Bi2Ni2TiSr (R3m, no. 160), ε_biax = -0.8% in the (0001) plane / MACE-MPA-0 (machine-learned potential) / V/N 23.2 Å³ per atom
kesterite-type ZnCu2SiTe4 / MACE-MPA-0 (machine-learned potential) / V/N 27.6 Å³ per atom
Co6NbTi (P4/mmm, no. 123), ε_biax = -0.75% in the (001) plane / r2SCAN / V/N 11.3 Å³ per atom
Heusler Ru2AlTi / PBE / V/N 14.1 Å³ per atom
Hg4S3Se (R-3m), at 1.5 GPa / WC / V/N 20.2 Å³ per atom
ordered Al0.6Ga0.4N (R-3m, no. 166) / PBE / V/N 9.0 Å³ per atom
Cs2Te (P63/mmc) / PET-MAD-S 1.6 (machine-learned potential) / V/N 47.4 Å³ per atom
HfSi2O6 (C2, no. 5), ε_biax = -0.8% in the (001) plane / PET-OMAD-S (machine-learned potential) / V/N 15.3 Å³ per atom
TaSi2CGe2 (P3m1, no. 156) / PBE / V/N 18.1 Å³ per atom
Ni3Pt3Fe2 (Cmmm, no. 65), pressure: 20 GPa / EAM (force field) / V/N 11.1 Å³ per atom
SnSi5 (Imm2, no. 44) / PBEsol / V/N 22.1 Å³ per atom
face-centered cubic platinum, ε_biax = +1.2% in the (111) plane / BLYP / V/N 16.7 Å³ per atom [experimental value: unstrained Pt (Fm-3m): volume 15.08 Å³/atom (diffraction)]